Simulation summary

Calculations on TiNiCu4Al2 [Pmmm] (+2% biaxial strain in the (010) plane, other dimensions held) with SevenNet-0 (machine-learned potential) (remark: doubtful: it relaxed to a cell whose proportions differ from the given one's by over 8%) yield an energy relative to the unstrained structure of 8.584 meV per atom and a half-trace of the in-plane stress tensor (compression negative) of 5.182 GPa.

With DFT-r2SCAN, we obtain for tetragonal CaTaNO2 [No. 99] (remark: doubtful) a directionally averaged hole effective mass (harmonic mean) of 0.753 m_0.

With DFT-PBEsol, we obtain for tetragonal Pd12CoSn3 [No. 123] a volume per atom of 15.2 Å3/atom.

With DFT-HSE06, we obtain for tetragonal Sc5HfCu4 [No. 123] a volume per atom of 18.7 Å3/atom.

Calculations on tetragonal Cs2FeF5 [No. 123] with r2SCAN+rVV10 yield a magnetic moment of 0.00 Bohr magnetons per atom.

Calculations on cubic CsGaCl3 [No. 221] (P1 starting geometry) with DFT-r2SCAN yield an enthalpy of formation of -1.57 eV per atom.

With MACE-MPA-0 (machine-learned potential), we obtain for tetragonal Ir8Ni [No. 139] (at 10 gigapascals) a volume per atom of 13.8 Å3/atom.

With DFT-PBEsol, we obtain for Cs3TeO3F3 [R3] an enthalpy of formation of -2.03 eV per atom.

Calculations on tetragonal AgBiSiSe4 [No. 82] with MS2 yield a CBM effective mass of 0.48 m_0.

With DFT-r2SCAN, we obtain for β-MoB (-1.6% axial strain in the [010] direction) a volume per atom of 10.2 Å3/atom. Experiment gives unstrained MoB (I41/amd) a volume of 10.23 Å³/atom (diffraction).

Calculations on powellite (CaMoO4) with WC (remark: doubtful: it includes the strain energy of another functional's geometry) yield an enthalpy of formation of -2.58 eV per atom. Experiment gives CaMoO4 (I41/a) a formation enthalpy of -1546 kJ/mol, or -2.6705 eV/atom (powellite, tetragonal, 298 K).

Calculations on tetragonal Rb2SCl4Br2 [No. 139] with DFT-PBEsol yield a CBM effective mass of 0.44 m_0.

With DFT-r2SCAN, we obtain for trigonal HgCd3S3Te [No. 156] an enthalpy of formation of -0.55 eV per atom.

With r2SCAN+D3(BJ), we obtain for C4H12P10S8 [P-1] (at 2 GPa) a volume per atom of 14.6 Å3/atom.

With DFT-r2SCAN, we obtain for ZrAuCuIn [F-43m] a mass density of 10.75 g/cm^3, an average distance from each atom to its closest neighbor of 2.860 Å, a lattice constant a of 6.605 Å and a ⟨d⟩ from the Au site to its 8 NNs of 2.860 Å.

With DFT-PBEsol, we obtain for triclinic Cu4P3Te4 [No. 2] an enthalpy of formation of -0.03 eV per atom.